Calculated properties

formula  symmetry  case  theory  remark  mean atomic volume [Å³ per atom]  experimental value
W2Se3Te  P3m1  -3% biaxial strain in the (0001) plane  r²SCAN+rVV10  -  21  -
monoclinic Al2Se5  C2/m, No. 12  -3% [010] uniaxial strain  SCAN+rVV10  -  25  -
tetragonal Co8Lu3Yb  P-4m2, No. 115  -  MACE-MPA-0 (machine-learned potential)  -  15  -
MnFe7N2  I4/mmm  -  PET-OMat-S (machine-learned potential)  not the ground state  11  -
tetragonal InZnHfSc  P4mm, No. 99  -  rev-vdW-DF2  -  20  -
orthorhombic Y2SeSTe  Imm2, No. 44  -  LDA  -  29  -
InGaV2O8  C2/m  -  PBEsol  -  12  -
hexagonal AlGaLa  P-6m2, No. 187  -  HSE06  -  25  -
monoclinic RbCl2  C2/m, No. 12  -  PET-OMAD-S (machine-learned potential)  -  34  -
orthorhombic Zn2OS  Pmmn, No. 59  -  HSE06  -  14  -
trigonal ZnCdSeTe  P3m1, No. 156  biaxially strained by -4.5% in the (0001) plane  PBEsol  -  26  -
trigonal Be5MgS2Te4  P3m1, No. 156  -  HSE06  -  21  -
trigonal Be2LiNaAs2  P-3m1, No. 164  -  PET-OMAD-S (machine-learned potential)  -  17  -
trigonal TiNb2SiC4  P3m1, No. 156  -  PBEsol  -  13  -
Zn2HgO3  C2/m  -  PBEsol  -  12  -
cubic CdAg2Ce  Fm-3m, No. 225  -  SevenNet-0 (machine-learned potential)  -  23  -
Pt5In  P-62m  -1.6% biaxial strain in the (0001) plane  PET-OMat-S (machine-learned potential)  -  16  -
cubic GaY3  Pm-3m, No. 221  -  OFR2  -  26  -
monoclinic Y3GdO4F4  Cm, No. 8  -  PBEsol  -  13  -
tetragonal MnVAs  P4/nmm, No. 129  -  PET-OMat-S (machine-learned potential)  -  14  volume 14.97 Å³/atom (diffraction)
trigonal ZnCdMgO3  P-3m1, No. 164  -  HSE06  -  11  -
BaCaCdAs2  Cmc21  -  r²SCAN  -  28  -
trigonal Y3As2Bi  P-3m1, No. 164  biaxially strained by +1.6% in the (0001) plane  PET-OMat-S (machine-learned potential)  -  27  -
orthorhombic Sn2AgNi2Pd  Cmmm, No. 65  -  r²SCAN  -  18  -
tetragonal GaTaHf  P4/nmm, No. 129  -  PET-OMat-S (machine-learned potential)  -  19  -
NaAgSe  F-43m  -  rSCAN  -  23  -
tetragonal SnCu2BeTe4  I-42m, No. 121  -  r²SCAN  -  27  -
ZrGeO4  Cmmm  -  PBEsol  -  11  ZrGeO4 (I41/a): volume 10.41 Å³/atom (diffraction)
trigonal Cd3MgSeTe3  P3m1, No. 156  -  PBEsol+D3(BJ)  -  31  -
cubic AgSeF6  Fm-3m, No. 225  -  MS1  -  18  -
rocksalt zirconium(IV) carbide  Fm-3m, No. 225  biaxially strained by -1.5% in the (110) plane  r²SCAN  -  13  unstrained ZrC (Fm-3m): volume 12.98 Å³/atom (298 K, diffraction)
orthorhombic ZnNiRhCa2  Imm2, No. 44  at 9 GPa  PBEsol  -  17  -